DFT results

## C₂₂H₁₂N₂O₂S (P-1)
r2SCAN+rVV10 results
cell volume per atom: 9.8 Å3/atom
measured: volume = 10.21 Å³/atom (173 K, diffraction)

## Zr₃(AsO₄)₄(O₂)₂ (P-1)
r2SCAN shifted to the HSE06 gap results
real part of the refractive index at 589 nm with the electric field 21° off the a axis: 1.67
refractive index at 589 nm at 12° to the c axis: 1.69
index of refraction at 24° to the b-axis for a wavelength of 589 nm: 1.74

## Pd3Au4Bi (I4/mmm)
r²SCAN results
Fermi-level density of states g(EF) in the presence of SOC: 0.37 per eV per atom

## Cs₆HBr₅ (C2/m)
r2SCAN+rVV10 results
conduction-band density-of-states effective mass: 0.69 m_e
effective density of states for electrons at room temperature: 1.4e+19 cm^-3
ΔE to next CB: 0.58 eV
effective mass (holes): 41 m_e
DOS effective mass m*_DOS (holes): 17 m_e
hole effective density of states (Nv) at room temperature: 1.8e+21 cm^-3

## VFe₄Ga (Cmmm)
r²SCAN results
local magnetic moment on V: -1.50 μ_B
local magnetic moment on Ga: -0.05 μ_B

## CaAuIn3 (I4mm)
r²SCAN results
Drude plasma energy ħΩ_p: 5.41 eV
root-mean-square Fermi velocity: 9.89 ×10⁵ m/s
resistivity–mean free path product (ρλ): 17.3 ×10⁻¹⁶ Ω m²
minimum plasma energy ħω_p: 3.58 eV
ħω_p (max): 6.13 eV
best-axis ρλ: 13.8 ×10⁻¹⁶ Ω m²

## TaNb₂Pd (Cmmm)
r²SCAN results
remark: metallic, and in good metals electrons carry most of the heat
B/G: 3.07
longitudinal speed of sound: 4.92 km s⁻¹
shear sound velocity: 2.34 km s⁻¹
average acoustic velocity: 2.63 km s⁻¹
θ_Debye: 304 K
minimum phonon thermal conductivity: 0.80 W/m-K

## ScInTe₃ (Cmc2₁)
r2SCAN+rVV10 results
compression modulus: 27 GPa

## Mn₂AtCl₃ (P-3m1)
r2SCAN+U+rVV10 shifted to the HSE06 gap results
direct-transition absorption onset at α = 1 × 10⁴ cm⁻¹: 4.27 eV
calculated onset energy in excess of the band gap Eg: 0.84 eV
direct-transition absorption onset at α = 10 × 10⁴ cm⁻¹: 4.78 eV
α at 589 nm (direct transitions only): 0.00 per μm
η_max of an ideal 0.5 μm thick solar cell (direct transitions only): 0.1 %

## ScHf₂B₆ (P6/mmm)
r²SCAN results
magnitude of e²qQ/h at the Hf site: 838 MHz
highest ν_NQR(Hf): 180 MHz
EFG tensor eigenvalue Vzz for B: 0.22 ×10²¹ V/m²
electric field gradient asymmetry η at the boron nucleus: 0.10
magnitude of e²qQ/h at the B site: 0.217 MHz
highest ν_NQR(B): 0.109 MHz

## CaLa₂SnO (P4/mmm)
r2SCAN+rVV10 results
absorptive part ε2 of the interband dielectric function averaged from 800 to 2500 nm: 20

## CaFeAmO₄ (Cmc2₁)
HSE results
maximum absolute local magnetic moment on Am (atomic-sphere integration): 5.34 μ_B
maximum absolute local magnetic moment on Fe (atomic-sphere integration): 3.93 μ_B
maximum absolute local magnetic moment on O (atomic-sphere integration): 0.13 μ_B

## ScCoIrAl (F-43m)
r²SCAN results
net magnetization: 0.00 μB per atom

## KNaReH9 (Pnma)
r²SCAN results
CBM effective mass: 3.10 m_e

## K₃Ac(BO₃)₂ (P-3m1)
r²SCAN results
average volume of potassium atoms by Bader partitioning: 20.2 Å3
average volume of actinium atoms by Bader partitioning: 22.5 Å3
average volume of boron atoms by Bader partitioning: 1.8 Å3
average volume of oxygen atoms by Bader partitioning: 18.4 Å3

## Ba₂PdAgSb₂ (P-6m2)
r2SCAN+rVV10 results
absorptive part ε2 of the interband dielectric function averaged from 800 to 2500 nm: 8.8

## Sr₂ScUS₆ (P2₁/c)
r2SCAN shifted to the HSE06 gap results
zero-frequency electronic refractive index: 2.44
ε_inf: 5.97
real refractive index (589 nm): 2.63
birefringence in the long-wavelength limit: 0.025
589 nm birefringence: 0.033
direct-transition absorption onset at α = 1 × 10⁴ cm⁻¹: 3.04 eV

## Ba2CaTeO6 (Fm-3m)
r2SCAN shifted to the HSE06 gap results
direct-transition absorption onset at α = 10 × 10⁴ cm⁻¹: 6.49 eV
α at 589 nm (direct transitions only): 0.00 per μm
η_max of an ideal 0.5 μm thick solar cell (direct transitions only): 0.0 %

## La₄Bi₂N (P2₁/m)
r2SCAN+rVV10 results
5d-projected electron count per La site in the occupied bands: 1.9
lanthanum 5d band centre (filled states only, Fermi level at zero): -2.30 eV
4f-projected electron count per La site in the occupied bands: 0.2
lanthanum 4f band centre (filled states only, Fermi level at zero): -2.19 eV
6s-projected electron count per Bi site in the occupied bands: 1.6
bismuth 6s band centre (filled states only, Fermi level at zero): -10.92 eV

## MgPt₉Zn₂ (P4/mmm)
r²SCAN results
compression modulus: 225 GPa

## C9H8N2O7S (P-1)
r2SCAN+rVV10 results
minimum hydrogen–oxygen bond distance d_min: 0.97 angstrom
minimum hydrogen–nitrogen bond distance d_min: 1.04 angstrom
minimum carbon–hydrogen bond distance d_min: 1.08 angstrom
minimum oxygen–nitrogen bond distance d_min: 1.22 angstrom
minimum carbon–oxygen bond distance d_min: 1.31 angstrom
minimum carbon–nitrogen bond distance d_min: 1.33 angstrom

## ZrCoIrGa (F-43m)
r²SCAN results
imaginary part of the dielectric constant due to interband transitions at 3 eV: 18
imaginary part of the dielectric constant due to interband transitions at 5 eV: 14

## Sc₅Ni₂Pd (I4/mcm)
r²SCAN results
imaginary part of the dielectric constant due to interband transitions at 0.5 eV: 88
imaginary part of the dielectric constant due to interband transitions at 0.75 eV: 57
imaginary part of the dielectric constant due to interband transitions at 1 eV: 44
imaginary part of the dielectric constant due to interband transitions at 1.25 eV: 34
imaginary part of the dielectric constant due to interband transitions at 1.5 eV: 23
imaginary part of the dielectric constant due to interband transitions at 2 eV: 15

## Ba2AlO3F (P4/nmm)
r²SCAN results
11 component of the elastic stiffness tensor in Voigt notation: 167 GPa
12 component of the elastic stiffness tensor in Voigt notation: 109 GPa
13 component of the elastic stiffness tensor in Voigt notation: 55.1 GPa
33 component of the elastic stiffness tensor in Voigt notation: 131 GPa
44 component of the elastic stiffness tensor in Voigt notation: 34.2 GPa
66 component of the elastic stiffness tensor in Voigt notation: 111 GPa

## Ti₈Mo₂Fe (C2/m)
r²SCAN results
minimum titanium–iron bond distance d_min: 2.40 angstrom
minimum titanium–molybdenum bond distance d_min: 2.60 angstrom

## Sr₂Al₃Ge₄ (Cmce)
r²SCAN results
imaginary part of the dielectric constant due to interband transitions at 3 eV: 19
imaginary part of the dielectric constant due to interband transitions at 5 eV: 6.7

## Hf₆Ru₇Ga₁₆ (Fm-3m)
r²SCAN results
remark: metallic, and in good metals electrons carry most of the heat
B/G: 2.54
longitudinal speed of sound: 4.77 km s⁻¹
shear sound velocity: 2.42 km s⁻¹
average acoustic velocity: 2.71 km s⁻¹
θ_Debye: 322 K
minimum phonon thermal conductivity: 0.85 W/m-K

## TaF₅ (C2/m)
r2SCAN+rVV10 results
44 component of the elastic stiffness tensor in Voigt notation: 17.5 GPa
55 component of the elastic stiffness tensor in Voigt notation: 15.2 GPa
66 component of the elastic stiffness tensor in Voigt notation: 20.2 GPa
15 component of the elastic stiffness tensor in Voigt notation: -2.9 GPa
25 component of the elastic stiffness tensor in Voigt notation: 1.7 GPa
35 component of the elastic stiffness tensor in Voigt notation: -6.0 GPa

## RbMgAuSe2 (Cmme)
r2SCAN+rVV10 results
EFG tensor eigenvalue Vzz for Rb: 1.30 ×10²¹ V/m²
electric field gradient asymmetry η at the rubidium nucleus: 0.25
magnitude of e²qQ/h at the Rb site: 4.20 MHz
highest ν_NQR(Rb): 2.12 MHz
EFG tensor eigenvalue Vzz for Mg: 1.33 ×10²¹ V/m²
electric field gradient asymmetry η at the magnesium nucleus: 0.13

## GdPtF₇ (P2₁/c)
r²SCAN results
electron mass 10° off the c-axis: 3.6 m_e
effective electron mass at 10° to the a* axis: 13 m_e
electron effective mass along b: 20 m_e

## ScRhPd2 (P4/mmm)
r²SCAN results
Drude plasma energy ħΩ_p: 5.03 eV
root-mean-square Fermi velocity: 3.79 ×10⁵ m/s
resistivity–mean free path product (ρλ): 8.05 ×10⁻¹⁶ Ω m²
minimum plasma energy ħω_p: 4.81 eV
ħω_p (max): 5.43 eV
best-axis ρλ: 6.58 ×10⁻¹⁶ Ω m²

## Ca3(PO4)2 (P21/c)
r2SCAN + spin-orbit coupling results
valence-band spin splitting Δv: 0.00 meV
valence-band spin-splitting coefficient α: 0.00 eV Å
spin splitting of the conduction band: 0.00 meV
conduction-band spin-splitting coefficient α: 0.00 eV Å